{"compound": "CuTbC₂", "space_group": "Amm2, no. 38", "method": "r²SCAN", "computed band gap Eg [eV]": 0.00}
{"compound": "face-centered cubic argon", "system": "under 2 GPa pressure", "method": "B1WC", "computed band gap Eg [eV]": 10.49, "experiment": "Ar (Fm-3m) at ambient pressure: band gap = 14.2 eV (exciton series limit in absorption and reflection)"}
{"compound": "MgRb₂IBr₃", "space_group": "Immm, no. 71", "method": "M05-2X", "computed band gap Eg [eV]": 7.00}
{"compound": "NbPb₂N₃", "space_group": "C2/c, no. 15", "method": "r²SCAN", "computed band gap Eg [eV]": 1.56}
{"compound": "HgMnF₂", "space_group": "C2/m, no. 12", "system": "+3% biaxial strain in (001), no Poisson relaxation", "method": "GW (G0W0@r2SCAN)", "computed band gap Eg [eV]": 1.90}
{"compound": "Mg₂TeCl₂", "space_group": "P-3m1, no. 164", "method": "HSE06+D3(BJ)", "computed band gap Eg [eV]": 1.99}
{"compound": "nickel trialuminide", "space_group": "P6₃/mmc, no. 194", "system": "keeping the IrAl₃ lattice", "method": "HSE06", "computed band gap Eg [eV]": 0.00, "experiment": "unstrained NiAl3 (Pnma): band gap = 0 eV (metallic, no gap)"}
{"compound": "cubic copper nitride", "system": "ε_biax = +1.6% in the (110) plane", "method": "r2SCAN+D3(BJ)-ATM", "computed band gap Eg [eV]": 0.16, "experiment": "unstrained Cu3N (Pm-3m): band gap = 1.75 eV"}
{"compound": "MgCd2S3", "space_group": "P3m1", "method": "GW (G0W0@PBE)", "computed band gap Eg [eV]": 2.60}
{"compound": "GaSb₃S₂Se₂Te₂", "space_group": "Cm, no. 8", "method": "HSE06+D3(BJ)", "computed band gap Eg [eV]": 0.60}
{"compound": "Co4Cu3Ni", "space_group": "Immm", "method": "r²SCAN", "computed band gap Eg [eV]": 0.00}
{"compound": "Sr₃AsClBr₂", "space_group": "P4/mmm, no. 123", "system": "ε_biax = +0.5% in the (001) plane", "method": "LDA", "computed band gap Eg [eV]": 1.42}
{"compound": "L10 PtCo", "space_group": "P4/mmm, no. 123", "system": "sheared by +1.12% between the [100] and [001] axes", "method": "HSE06", "remark": "doubtful: it relaxed to a cell whose proportions differ from the given one's by over 8%", "computed band gap Eg [eV]": 0.00, "experiment": "unstrained PtCo (phase not stated): band gap = 0 eV (metallic, no gap)"}
{"compound": "C₈H₁₀N₂", "space_group": "P2₁/c, no. 14", "method": "GW (G0W0@PBEsol)", "computed band gap Eg [eV]": 9.46}
{"compound": "Li2SnF6", "space_group": "P321", "system": "+2% biaxial strain in the (10-10) plane", "method": "GW (G0W0@PBEsol)", "computed band gap Eg [eV]": 9.60}
{"compound": "GaCr₃C₂", "space_group": "P6₃/mmc, no. 194", "system": "ε_[11-20] = -0.5%, uniaxial", "method": "HSEsol", "computed band gap Eg [eV]": 0.00}